First-principles data

Within r2SCAN meta-GGA, the (21-30) surface plane of hexagonal Ti$_2$Mn$_3$Ge (space group P6$_3$/mmc) is found to have a vacuum work function of 3.9 eV. The (113) surface plane of tetragonal AcAgBi$_2$ (space group P4/nmm) was studied in r2SCAN+rVV10, where its specific surface energy equals 0.9 J m⁻². tetragonal CdSnGeAsP (space group I4$_1$md) was studied in r2SCAN+rVV10, where its shear modulus of elasticity equals 23 GPa and its Young's modulus E equals 61 GPa. BaAl4S7 (space group Pmn21) was studied in HSE06 hybrid DFT, where its calculated direct gap E$_g$^dir equals 4.28 eV. Within r2SCAN meta-GGA, MnSn2 (space group I4/mcm) (remark: with spin-orbit coupling) is found to have an energy relative to competing phases of 52 meV per atom. orthorhombic CaPdBi (space group Pnma) was studied in r2SCAN meta-GGA, where its r2SCAN full-QHA average linear CTE at 300 K equals 18.7 ppm/°C and its fraction of the positive contribution to thermal expansion canceled by modes with negative Grüneisen parameters at 300 K (r2SCAN) equals 0.00 %. Within r2SCAN meta-GGA, monoclinic MgZr$_4$O$_9$ (space group C2/m) is found to have a ρ of 5.36 g/cm^3, an energy relative to competing phases of 64 meV per atom and a crystal binding energy relative to isolated atoms of 7.14 eV atom⁻¹. cubic TiV$_2$O$_7$ (space group Pa-3) was studied in r2SCAN+U, where its shear modulus of elasticity equals 38 GPa and its Young's modulus E equals 96 GPa. Within r2SCAN+U fit to orders, monoclinic Na$_2$CrF$_4$ (space group P2$_1$/c) is found to have a magnon bandwidth from energy mapping of 4 meV, a θ$_{CW}$ (fit to energies of magnetic configurations) of 16 K, a mean-field estimate of the Curie point from J$_{ij}$ fitted to spin-configuration energies of 16 K and a spin stiffness D (fit to magnetic orderings) of 4 meV Å². Experiment gives it a Curie-Weiss temperature of 0 K. Within r2SCAN meta-GGA, Mg9Si5 (space group P63/m) is found to have an average volume per atom of 19 A^3/atom. Within r2SCAN meta-GGA, the (10-11) surface of Sc2Mn12GaGe11 (space group P-6m2) is found to have a specific surface energy of 1.5 J m⁻². Within r2SCAN meta-GGA, the (001) surface plane of monoclinic CsSrPO$_4$ (space group P2$_1$/m) is found to have a specific surface energy of 0.2 J m⁻². Ca3Ga(BO3)3 (space group R-3) was studied in r2SCAN meta-GGA, where its ΔE$_f$ equals -2.9 eV atom⁻¹. orthorhombic CoCrO$_4$ (cobalt chromate) (space group Cmcm) was studied in r2SCANh, where its r²SCANh bandgap E$_g$ equals 2.08 eV and its r²SCANh direct–fundamental gap difference equals 0.00 eV. Within the RPA on formation and cohesion (on r2SCAN's orbitals), SrMg2Pd (space group Cmcm) is found to have a RPA atomization energy per atom of 2.41 eV atom⁻¹ and an E$_f$ (RPA) of -0.45 eV atom⁻¹. double perovskite barium iron molybdate (space group Fm-3m) was studied in r2SCAN meta-GGA, where its average volume per atom equals 13 A^3/atom. In experiments on it, the volume is 13.13 Å³/atom (diffraction). Within r2SCAN+DMFT at 600 K with a fixed double counting, paramagnetic, hexagonal ZrNiGa (space group P-62c) (double counting: fixed, bands: r2scan, kelvin: 600) is found to have an E$_g$ (DMFT, paramagnetic) of 0.0 eV, a DMFT mass renormalization of 1.10, a Sommerfeld constant per formula unit calculated within DMFT of 2.8 mJ/(mol K²), a largest PM-state long-lived site magnetic moment along one axis calculated with DMFT of 0.00 Bohr magnetons and a maximum DMFT instantaneous local moment √⟨m_z²⟩ of 1.03 Bohr magnetons. triclinic Cs$_2$Li$_2$GeO$_4$ (space group P-1) was studied in r2SCAN meta-GGA, where its average volume per atom equals 17 A^3/atom. Experimentally, it has a volume of 16.72 Å³/atom (diffraction). Within HSE06 hybrid DFT, kesterite Ag2ZnGeS4 (space group I-4) is found to have an average volume per atom of 22 A^3/atom. TlGe3SbTe5 (space group R3m) was studied in r2SCAN+rVV10, where its bulk modulus K equals 38 GPa. hexagonal MnB$_2$ (manganese diboride) (space group P6/mmm) was studied in DFT (PBEsol), where its ΔE$_f$ equals -0.3 eV atom⁻¹. Measurements on it find a formation enthalpy of -94.14 kJ/mol (298 K). Within r2SCAN meta-GGA, monoclinic Sc$_6$Se$_5$ (space group C2/m) is found to have a ρ of 4.72 g/cm^3, an energy relative to competing phases of 58 meV per atom, a crystal binding energy relative to isolated atoms of 4.96 eV atom⁻¹ and a Fermi-level density of states of 0.56 per eV per atom. Within r2SCAN meta-GGA, orthorhombic Mn$_{11}$Ge$_8$ (space group Pnma) is found to have a largest atomic magnetic moment of 3.58 Bohr magnetons, a magnetization of 1.42 T, a modulus of the electron spin polarization P(E$_F$) of 11 % and an energetic preference for ferromagnetism over the lowest-lying alternative ordering of 17.4 meV per magnetic atom. When it is measured, the saturation moment per atom is 0.029 μB (Mn11Cr8 type, ferromagnetic state above 150 K). Within r2SCAN meta-GGA, Fe9Co2 (space group C2/m) is found to have a bulk modulus K of 187 GPa. Within derived from r2SCAN and from AFQMC on cohesion (with the RPA's size correction), chalcopyrite magnesium silicon arsenide is found to have a cohesive energy density from auxiliary-field quantum Monte Carlo of 0.148 eV/Å³. Cu6Sn5 (space group C2/c) was studied in r2SCAN meta-GGA, where its average volume per atom equals 18 A^3/atom. Experiment gives it a volume of 17.78 Å³/atom (diffraction). Within r2SCAN+rVV10, tetragonal Zn$_5$TeSe$_4$ (space group I-4m2) is found to have a ρ of 5.42 g/cm^3, an energy relative to competing phases of 14 meV per atom and a crystal binding energy relative to isolated atoms of 2.91 eV atom⁻¹. Within r2SCAN+rVV10, beta-potassium ditelluride (space group P6$_3$/mmc) is found to have a bulk modulus K of 15 GPa. Within r2SCAN meta-GGA, the (10-10) surface plane of hexagonal V$_2$RhC (space group P6$_3$/mmc) is found to have a vacuum work function of 4.5 eV. beta-tungsten monoboride (space group Cmcm) was studied in r2SCAN meta-GGA, where its ΔE$_f$ equals -0.4 eV atom⁻¹. Experiment gives WB (I41/amd) a formation enthalpy of -17 kcal/mol (298 K). orthorhombic LaRu$_2$Si (space group Cmcm) was studied in r2SCAN meta-GGA, where its calculated energy gap equals 0.0 eV. Within r2SCAN meta-GGA, cubic FeAl (iron monoaluminide) (space group Pm-3m) (ISPIN = 1) is found to have a ρ of 6.00 g/cm^3, a crystal binding energy relative to isolated atoms of 4.20 eV atom⁻¹ and a Fermi-level density of states of 1.361 per eV per atom. Experiment gives FeAl (Pm-3m) a density of 5.56 g/cm³.